{"formula": "MgZnO2", "sg": "P3m1", "case": "P3m1 order with 12% unlike pairs", "xc": "rigid-ion Morse (force field)", "cell volume per atom [Å³/atom]": 11.8}
{"formula": "4H-carborundum", "case": "under biaxial strain of +3.6% in the (0001) plane", "xc": "DFT (r2SCAN)", "E_strain [meV per atom]": 46.66, "mean biaxial stress (tension positive) [GPa]": 19.17}
{"formula": "Al2 Cu1 Ni2", "sg": "I4/mmm", "xc": "DFT-PBEsol", "density [g/cc]": 6.548, "mean distance to the closest neighbouring atom [Å]": 2.439, "a-axis lattice constant [Å]": 2.948, "length of lattice vector c [Å]": 13.71, "⟨d⟩ from the Ni site to its 8 NNs [Å]": 2.463}
{"formula": "chromium(III) oxide chloride (CrOCl)", "case": "atomically thin sheet", "xc": "DFT-PBE", "remark": "doubtful: it includes the strain energy of another functional's geometry", "ΔE_f [eV atom⁻¹]": -1.59}
{"formula": "LiNbO3-type manganese metatitanate", "case": "under 2.5 GPa pressure", "xc": "DFT (r2SCAN)", "largest local magnetic moment (spin contribution) [Bohr magnetons]": 4.440, "measured": "MnTiO3 (R3c) at ambient pressure: ordered moment 3.9 μB (for Mn, 2 K, neutron diffraction)"}
{"formula": "copper monoxide (CuO)", "sg": "P4_2/mmc", "xc": "DFT (LDA)", "cell volume per atom [Å³/atom]": 10.5, "measured": "CuO (C2/c): volume 10.13 Å³/atom (diffraction)"}
{"formula": "Ni1 Si8 Ti7", "sg": "Cm", "case": "under biaxial strain of -3% in the (001) plane", "xc": "SevenNet-l3i5 (machine-learned potential)", "cell volume per atom [Å³/atom]": 14.4}
{"formula": "Hf2 Nb3 Si8 Ti3", "sg": "Pmm2", "xc": "PET-OMat-S (machine-learned potential)", "remark": "without LO-TO splitting", "highest Γ-point phonon frequency [1/cm]": 391}
{"formula": "nickelous oxide (NiO)", "case": "atomically thin sheet, in the SnO lattice", "xc": "WC", "remark": "doubtful: the cell isn't fully relaxed", "net magnetic moment μ [μB/atom]": 0.66}
{"formula": "La2 Mg1 O4", "sg": "I4/mmm", "case": "(001) in-plane biaxial strain of +1.6%, no out-of-plane cell relaxation", "xc": "DFT-PBEsol", "remark": "doubtful", "harmonic average of the effective mass of holes over crystal directions [m_e]": 1.831}
{"formula": "Al1 Ga1 Sb2", "sg": "P3m1", "xc": "GW (G₀W₀@PBE)", "computed E_g [eV]": 0.79}
{"formula": "Ge13Sn3", "sg": "Cm", "xc": "DFT-PBE", "⟨d⟩ from the Sn site to its 4 NNs [Å]": 2.639}
{"formula": "C2 Mo1 Si1", "sg": "P3m1", "xc": "DFT-PBEsol", "N(E) within ~0.2 eV of E_F [states/eV per atom]": 0.440}
{"formula": "Cs2IrCl6", "sg": "Fm-3m", "xc": "r2SCAN+rVV10", "N(E) within ~0.2 eV of E_F [states/eV per atom]": 0.699, "spin polarisation near the Fermi level [%]": -99.09, "largest local magnetic moment (spin contribution) [Bohr magnetons]": 0.629}
{"formula": "diyttrium triselenide (Y2Se3)", "sg": "Pnma", "xc": "rev-vdW-DF2", "effective mass of electrons [m_e]": 0.42}
{"formula": "MnFe2Pd2Ni7", "sg": "Pmm2", "case": "+0.8% uniaxial strain along [010]", "xc": "TPSS", "net magnetic moment μ [μB/atom]": 1.25}
{"formula": "O4 Ta1 V1", "sg": "P-4m2", "case": "in the ScTaO4 lattice", "xc": "DFT-PBE", "mean distance to the closest neighbouring atom [Å]": 1.998, "⟨d⟩ from the V site to its 4 NNs [Å]": 2.024}
{"formula": "tetragonal La-4310", "case": "+1.5% [001] uniaxial strain", "xc": "SevenNet-l3i5 (machine-learned potential)", "E_strain [meV per atom]": 1.276, "uniaxial stress (+ tensile, − compressive) [GPa]": 2.150}
{"formula": "Cd1 S4 Zn3", "sg": "P3m1", "xc": "DFT-PBEsol", "computed E_g [eV]": 1.40, "measured": "Cd0.25Zn0.75S (alloy, P63mc): band gap 3.2 eV (film, optical absorption)"}
{"formula": "Fe1 La2 O6 Ti1", "sg": "P4/mmm", "xc": "PET-OMat-S (machine-learned potential)", "cell volume per atom [Å³/atom]": 12.2}
{"formula": "Hf1 S5 W1", "sg": "I4mm", "case": "under 2 GPa pressure", "xc": "DFT-PBE", "ΔV/V_0 [%]": -3.997}
{"formula": "Ge2 Pd1 Pt3 Si2", "sg": "Pm", "case": "under 2 GPa pressure", "xc": "PET-OMat-S (machine-learned potential)", "cell volume per atom [Å³/atom]": 15.9}
{"formula": "Ge1 Si1", "sg": "P3m1", "xc": "DFT-PBE", "ΔE_f [eV atom⁻¹]": 0.03}
{"formula": "Al2 As5 In4 Sb1", "sg": "P1", "xc": "PET-OMat-S+D3(BJ) (machine-learned potential)", "G_H [GPa]": 25.79, "aggregate Young's modulus Y (VRH) [GPa]": 66.92, "ν (Hill average)": 0.297, "theoretical Vickers hardness (H_v, empirical model) [GPa]": 3.894, "v_L (polycrystal) [km/s]": 4.193, "aggregate shear-wave velocity V_S [km/s]": 2.252}